First-principles data

When Ba2HfZrN4 (space group I-4) is calculated with OFR2, the computed bandgap energy is 2.37 eV.
When GaAl2P3 (space group Imm2) is calculated with PET-MAD-S 1.6 (machine-learned potential), the formation energy per atom is -0.66 eV atom⁻¹.
We ran DFT-PBEsol on Al6CuNi5 (space group Immm) and found that its electronic density of states near the Fermi level (within about 0.4 eV) is 0.416 states/eV per atom, its isotropic shear modulus μ (Hill approximation) is 77.29 GPa, its modulus of elasticity (Hill average) is 195.8 GPa, its highest zone-center phonon frequency of the computed cell is 397.7 cm-1, its enthalpy of mixing ΔH_mix from the P6/mmm end members AlCu and AlNi is -4.185 meV/atom and its Poisson's ratio (Hill) is 0.267.
When GaNbO4 (space group F-43m) is calculated with DFT-HSE06, the computed lowest direct band-gap energy E_dir is 6.576 eV.
When ScNbP2 (space group R-3m) is calculated with DFT-HSE06, the mean atomic volume is 16.9 Å³/atom.
We ran DFT-r2SCAN on Ti2Co (space group I4/mmm) (under 8 GPa pressure) and found that its relative volume change is -5.109 %.
As measured, unstrained Cu3N (Pm-3m) has a volume of 13.87 Å³/atom (diffraction). When Cu3N (space group Pm-3m) (+3% uniaxial strain along [111]) is calculated with DFT-r2SCAN, the mean atomic volume is 13.6 Å³/atom.
We ran SevenNet-0 (machine-learned potential) on YHfPdCu (space group F-43m) and found that its aggregate compressional wave velocity VP is 3.791 km/s, its S-wave velocity of the polycrystalline material is 1.607 km/s and its Debye temperature ΘD from the average sound velocity is 201.5 K.
When InAlTe2 (space group I4/mcm) is calculated with SG4, the formation energy per atom is -0.31 eV atom⁻¹.
We ran PET-OMAD-S (machine-learned potential) on Pb2SeTe (space group C2/m) and found that its mean atomic volume is 30.9 Å³/atom.
When BaGaAlSe4 (space group P4/nbm) (-1.5% biaxial strain in the (001) plane) is calculated with DFT-r2SCAN, the computed bandgap energy is 2.30 eV.
We ran DFT-PBEsol on In2Te5 (space group I4/m) (-4.5% biaxial strain in the (001) plane) and found that its strain energy is 25.31 meV/atom and its avg. in-plane stress (+ = tension) is -3.251 GPa.
We ran AM05 on BeCdSn2As4 (space group I-42m) and found that its computed bandgap energy is 0.00 eV.
We ran DFT-HSE06 on Ca2Ag2SeTeF2 (space group P4mm) (lattice fixed to that of Sr2Ag2SeTeF2) and found that its computed bandgap energy is 1.44 eV.
When HfTaNbC3 (space group Imm2) (-1.5% uniaxial strain along [100], other dimensions held) is calculated with DFT-PBEsol, the electronic density of states near the Fermi level (within about 0.2 eV) is 0.295 states/eV per atom, the strain energy is 4.801 meV/atom and the applied uniaxial stress (σ > 0 for tension) is -9.221 GPa.
We ran LDA+SOC on Mn2GaSi (space group P4/mmm) (lattice fixed to that of Mn2AlSi) and found that its electronic density of states near the Fermi level (within about 0.2 eV) is 1.080 states/eV per atom, its largest single-site spin moment (m_max) is 1.147 μ_B and its largest absolute orbital contribution to an atom's magnetic moment is 0.024 μ_B.